Hf2ZrS5Se (space group No. 156) ((0001)-plane biaxial strain: +1.5%, cell clamped out of plane) was studied in PBE+D3(BJ), where its hole mass (harmonic mean over directions) equals 0.318 m_e, its energy relative to the unstrained cell equals 4.623 meV/atom and its mean in-plane stress, positive in tension equals 2.336 GPa.

Within LDA, ScRuFe2O6 (space group No. 146) (remark: doubtful) is found to have a net moment of 0.10 μB per atom.

Cr21Ga2C6 (space group Fm-3m) was studied in GGA-PBE, where its net moment equals 0.04 μB per atom.

Within LAK, Ta2NbN3 (space group P3) (remark: doubtful: the average over energy may be far from the value at the Fermi level itself, and can even change the other way) is found to have a density of states within about 0.4 eV of the Fermi level of 0.097 states/eV per atom.

Within rev-vdW-DF2, MnCo3 (space group Pm-3m) is found to have a computed band gap of 0.00 eV.

Mn2NiZn (space group No. 123) was studied in GGA-PBEsol, where its volume equals 12.3 Å³ per atom.

Within GGA-PBEsol, Cu3Al (space group No. 59) is found to have an energy of formation of -0.20 eV per atom. Experimentally, Cu3Al (phase not stated) has a formation enthalpy of -0.182 eV/atom (298 K).

Within LDA, Sn (space group No. 194) is found to have a volume of 32.9 Å³ per atom. When Sn (I41/amd) is measured, the volume is 27.06 Å³/atom (298 K, diffraction).

3C-SiC (space group F-43m) was studied in optB88-vdW, where its computed band gap equals 1.52 eV. As measured, SiC (F-43m) has a band gap of 2.39 eV (cubic, 300 K).

MnP-type NiSi (space group No. 62) was studied in r²SCAN, where its volume equals 11.9 Å³ per atom. In the lab, it shows a volume of 12.15 Å³/atom (diffraction).

Within r²SCAN, Fe3CoNi2 (space group Pmmm) (at 7.5 GPa) is found to have a density of states within about 0.2 eV of the Fermi level of 0.740 states/eV per atom, a spin polarisation near the Fermi level of -63.55 % and a largest spin moment on one atom of 2.899 μB.

Within r²SCAN, a two-dimensional crystal of WS2 (strained +1% along both in-plane axes) is found to have an ionization potential of 5.83 eV.

Within GGA-PBEsol, LiWRu2 (space group Fm-3m) is found to have an elastic constant C44 of 98.47 GPa, a Poisson's ratio (Hill average) of 0.323, a longitudinal speed of sound in a polycrystal of 5.542 km/s, a transverse speed of sound in a polycrystal of 2.835 km/s and an elastic Debye temperature of 398.1 K.

ScGaO3 (space group No. 155) was studied in MACE-MPA-0 (machine-learned potential), where its energy of formation equals -2.79 eV per atom.

Within GGA-PBEsol, MgCdNF (space group No. 156) (under biaxial strain of +3% in the (0001) plane) (remark: without LO-TO splitting) is found to have a top optical phonon of 547 cm⁻¹.

zincblende CuBr (+1% axial strain in the [111] direction) was studied in PET-OMAD-S (machine-learned potential) (remark: without LO-TO splitting), where its top optical phonon equals 144 cm⁻¹. In experiments on unstrained CuBr (F-43m), the highest zone-centre phonon is 138 cm⁻¹ (single crystal, 80 K, Raman).